Computed values

crystal, symmetry, system, measured, functional, remark, result
Be2SiS4, I-4, -, -, r2SCAN, -, mass density 2.44 g/cm3; energy above the convex hull of competing phases 56 meV/atom; cohesive energy 4.41 eV per atom
HfZrBi, P4/nmm, (0 0 1)-oriented surface, -, r²SCAN+rVV10, -, surface energy per unit area 0.44 J/m2
Na3Ag3Bi2, R-3m, (0001)-oriented surface, -, r²SCAN+rVV10, -, χ (same functional as the slab calculation) 3.20 eV; IP from the functional used for the slab 3.56 eV
CaThSc2Si2, P21/m, -, -, r2SCAN, -, volume 24.0 A^3/atom
SrPb, Cmcm, (010) surface, -, PBE, -, surface energy per unit area 0.31 J/m2
BaCeN2, P6_3/mmc, (10-11)-oriented surface, -, r²SCAN+rVV10, may be polar, surface energy per unit area 1.43 J/m2
CaBeGe, P4/nmm, -, -, r²SCAN+rVV10, -, mass density 3.65 g/cm3; energy above the convex hull of competing phases 64 meV/atom; cohesive energy 3.85 eV per atom; total density of states (TDOS) at EF 0.10 per eV per atom
"Ge impurity in strained Si(001) under Cl (ε = +1.5%, Δμ_Cl = −0.04 eV)", -, -, -, r2SCAN, -, surface energy γ 0.417 J/m2; distance to the nearest phase transition 0.97 eV; energy change upon segregation ΔE_seg -0.0355 eV
Li2IrGa, F-43m, (1 1 0)-oriented surface, -, PBE, -, surface energy per unit area 1.07 J/m2
PrZrGe, I4/mmm, (0 0 1)-oriented surface, -, r2SCAN, -, WF 2.42 eV
CdI2-type MgI2, -, -, -, r²SCAN+rVV10, -, computed VBM–CBM gap 4.08 eV
NdOsSi, Pnma, -, -, r2SCAN, -, volume 18.9 A^3/atom
RbAcS2, R-3m, -, -, HSE06, -, computed VBM–CBM gap 3.77 eV
Dy5Pd2Pt, Cmcm, -, -, r2SCAN, -, mass density 10.66 g/cm3; energy above the convex hull of competing phases 41 meV/atom; total density of states (TDOS) at EF 0.81 per eV per atom
GdOCl, R-3m, -, GdOCl (P4/nmm): formation enthalpy -981.5 kJ/mol (solution calorimetry in 1.000 N HCl), r²SCAN+rVV10, -, ΔHf -3.42 eV per atom
MgGa2GeO6, R3, -, -, r²SCAN+rVV10, -, net magnetization 0.00 μB/atom
Cs2Sn2O3, I2_13, -, "Cs2Sn2O3 (orthorhombic, Pnma): density 4.84 g/cm³", r²SCAN+rVV10, -, mass density 5.18 g/cm3; energy above the convex hull of competing phases -47 meV/atom; cohesive energy 4.06 eV per atom
PuCo3, C2/m, -, -, r2SCAN, -, site magnetic moment (max.) 4.90 Bohr magnetons; Js 0.25 T; abs((N_↑ − N_↓)/(N_↑ + N_↓)) at EF 74 %; energetic preference for ferromagnetism over the lowest-lying alternative ordering -148 meV per magnetic atom
"ZnTe containing 10^17.45 As atoms/cm³, grown at 530 °C and anion richness 0.47 (0 = anion-poor, 1 = anion-rich)", -, -, -, VASP (PBEsol with hybrid band edges), -, log10 p (cm^-3) 17.36; acceptor ionization energy 0.0495 eV; base-10 logarithm of the compensating charge per cubic centimeter 12.91; chemical potential excess over saturation -0.124 eV
"Si with 5% Ge, doped with 10^18.5 cm⁻³ Ga, grown at 700 °C", -, -, -, VASP (PBEsol with hybrid band edges), an upper limit, base-10 logarithm of the compensating charge per cubic centimeter 12
Tl2SnO3, Cmcm, -, -, r2SCAN, -, mass density 8.40 g/cm3; energy above the convex hull of competing phases 110 meV/atom; cohesive energy 3.84 eV per atom
"HfO2: the (−111) surface of monoclinic HfO2 with 2 F and 1 H added, structure 1a8cdc", -, -, -, our DFT code (PBEsol), -, energy referenced to the starting point -0.26 eV
CrOBr, Pmmn, compare: mixture, -, PBE, -, PBE band gap 0.54 eV
Sr2PdPt, Fm-3m, -, -, PBE, -, volume 25.4 A^3/atom
SmNi4Si, Cmmm, -, -, r2SCAN, 4f levels left out, computed VBM–CBM gap 0.00 eV
Mg3Ga8TeO18, P3, -, -, r2SCAN, -, mass density 5.82 g/cm3; cohesive energy 4.83 eV per atom
O in Al20Ga26In2N48 at +1.5% strain, -, -, -, HSE (32% exact exchange), -, mixing energy with respect to the strain-free binaries 30 meV per cation
CdTh(AsO4)2, I-4m2, (1 0 0)-oriented surface, -, "HSE06, with the vacuum from r²SCAN+rVV10", -, ionisation potential at the HSE06 level 8.88 eV; HSE06 electron affinity 3.75 eV
"MoTe2 containing 10^15.8 Sb atoms/cm³, grown at 800 °C and anion richness 0.4 (0 = anion-poor, 1 = anion-rich)", -, -, -, VASP (PBEsol), "in holes, at the solubility limit", log₁₀(doping limit/cm⁻³) 18.73
Cs2CuHS2, P2_1/m, -, -, r²SCAN+rVV10, -, net magnetization 0.00 μB/atom
Ir3GaB2, I-4m2, -, -, r2SCAN, -, volume 11.9 A^3/atom
C49-TiSi2, -, (1 1 1)-oriented surface, -, PBE, -, surface energy per unit area 1.62 J/m2